Simulation summary

Measurements on KTaO3 (Pm-3m) find a volume of 12.69 Å³/atom (298 K, diffraction). potassium tantalum oxide (Pm-3m, No. 221) was studied in LAK, where its mean atomic volume equals 12.9 Å³/atom. Mg2SnGeO6 (Cm, No. 8) was studied in PET-OMat-S (machine-learned potential), where its mean atomic volume equals 12.2 Å³/atom.